| crystal | symmetry | system | experiment | method | remark | result |
|---|---|---|---|---|---|---|
| Re6OsIr | P-6m2 | - | - | r2SCAN meta-GGA | - | reflectance at 58.4 nm by TDDFT 47.8 %; reflectance at 30.4 nm by TDDFT 0.50 %; depth of absorption at 58.4 nm by TDDFT 3.8 nm; depth of absorption at 30.4 nm by TDDFT 30.5 nm |
| Ge4Te3Se | R3m | - | - | HSE06 hybrid DFT | without spin-orbit coupling | calculated band gap 0.07 eV |
| KBa2CrNbReO9 | P3m1 | double counting: fixed, bands: r2scan, kelvin: 600 | - | r2SCAN+DMFT at 600 K with a fixed double counting | - | resistivity's change with a tenth of the assumed scattering rate 31 %; paramagnet's electronic thermal conductivity at 600 K by DMFT 4.2 W/(m K) |
| Nd3WCr2B12 | Cmmm | (011)-oriented surface | - | r2SCAN meta-GGA | - | surface energy 2.38 J/m² |
| Li9Al10O19 | R3 | - | - | r2SCAN meta-GGA | - | density 3.35 g/cm³; energy above competing phases 83 meV/atom; cohesive energy 5.61 eV/atom |
| InPb3Bi | Cm | (10-1)-oriented surface | - | r2SCAN+rVV10 | - | surface energy 0.48 J/m² |
| CsFe4Te4 | Pmmm | - | - | r2SCAN meta-GGA | - | volume 31.9 Å³ per atom |
| zinc tin phosphide | Pmc21 | start: r²SCAN, carriers: holes | - | G₀W₀@r2SCAN, with spin-orbit coupling where it matters, averaged at 300 K, over all directions | - | mean hole mass by G0W0 0.67 mₑ |
| Sr2Mg2Sb3 | C2/m | (10-1)-oriented surface | - | r2SCAN+rVV10 | - | ionization potential 3.66 eV |
| Zn4Si10O23F2 | P21212 | (001) surface | - | r2SCAN meta-GGA | perhaps lowered by a distortion | surface energy 1.11 J/m² |
| Rb2NiF5 | P4/mmm | - | - | r2SCAN+U | - | energy of formation -2.57 eV per atom |
| Cr16O23 | P2 | - | - | r2SCAN+U | - | calculated band gap 1.44 eV |
| copper pyrovanadate | P21/c | - | - | r2SCAN+U | - | energy of formation -1.77 eV per atom |
| Ti3Se4 | P63/m | - | Ti3Se4 (C2/m): band gap 0 eV (metallic, no gap) | r2SCAN+D4 | - | calculated band gap 0.00 eV |
| FeTi2TaO8 | Cmmm | - | - | r2SCAN+U, with PBEsol+U's ε∞ | - | static permittivity 92.9 |
| Mg8Ti4O7N5 | C2/m | - | - | r2SCAN meta-GGA | - | contrast of the reflectance between polarisations at 555 nm 31 points |
| jadeite (NaAlSi2O6) | - | temperature: 300 | thermal conductivity 6.661 W/(m K) (jadeite) | Boltzmann equation in r2SCAN | - | mean lattice thermal conductivity at 300 K by the Boltzmann equation in r2SCAN 9.52 W/(m K); lattice thermal conductivity in r2SCAN at 300 K in the worst direction 8.10 W/(m K); ratio of the best direction's lattice thermal conductivity to the worst's at 300 K by the Boltzmann equation in r2SCAN 1.52; mean width of the phonons, as a share of their frequency, at 300 K by the Boltzmann equation in r2SCAN 1.32 %; share of the lattice thermal conductivity that is tunnelling between modes at 300 K by the Boltzmann equation in r2SCAN 6.34 % |
| Fe2Rh | I4/mmm | - | - | r2SCAN meta-GGA | - | bulk modulus 201 GPa |
| Zn8CrSn3O2N10 | Pc | - | - | r2SCAN meta-GGA | - | density 6.09 g/cm³; energy above competing phases 34 meV/atom; cohesive energy 3.63 eV/atom |
| RbBaP | Pbcn | - | - | HSE06 hybrid DFT | - | calculated band gap 2.05 eV |
| In3AsSe | R3m | - | - | r2SCAN meta-GGA | - | volume 25.2 Å³ per atom |
| MgZn2BeS4 | I-42m | - | - | r2SCANh | - | calculated band gap 4.24 eV |
| chalcopyrite-type BeSiP2 | - | - | - | HSE06 hybrid DFT | - | calculated band gap 1.85 eV |
| sodium cadmium phosphate | Pnma | - | - | r2SCAN+rVV10 | - | energy of formation -2.25 eV per atom |
| Mg2ZrSnO6 | R3 | - | - | DD-r2SCANH with spin-orbit coupling | - | excess of the least direct gap over the band gap by DD-r2SCANH 0.06 eV |
| Sr3NdO4 | P2/c | - | - | r2SCAN+rVV10 | 4f levels left out | calculated band gap 0.00 eV |
| 2H-silicon carbide | - | - | SiC (3C, F-43m): smallest direct gap 6.0 eV (298 K) | HSE06 hybrid DFT | - | calculated least direct gap 5.06 eV |
| V4ReSi3 | I4/mcm | - | - | r2SCAN meta-GGA | - | density 7.47 g/cm³; energy above competing phases 86 meV/atom; cohesive energy 5.53 eV/atom; states at Fermi level 0.80 per eV per atom |
| ilmenite cadmium metastannate | R-3 | - | - | HSE06+D3 | - | volume 12.7 Å³ per atom |
| TlAlGe2O6 | I41/a | - | - | r2SCAN meta-GGA | - | net moment 0.00 μB per atom |
| Ga4SbAs3 | P-43m | - | - | r2SCAN+rVV10 | - | lowest optical vibration at Γ 71 cm⁻¹; highest vibration at Γ, with the longitudinal shift 273 cm⁻¹; largest principal static permittivity 14.8 |
| Ti6SiN4 | Cmcm | - | - | r2SCAN meta-GGA | - | spread of the superconducting gap over the Fermi surface in r2SCAN 65 %; coherence length without defects 66 nm; London penetration depth without defects in r2SCAN 78 nm; product of λ and the phonons' mean square energy in r2SCAN 854 meV²; logarithmic mean energy of the phonons that couple in r2SCAN 31.4 meV |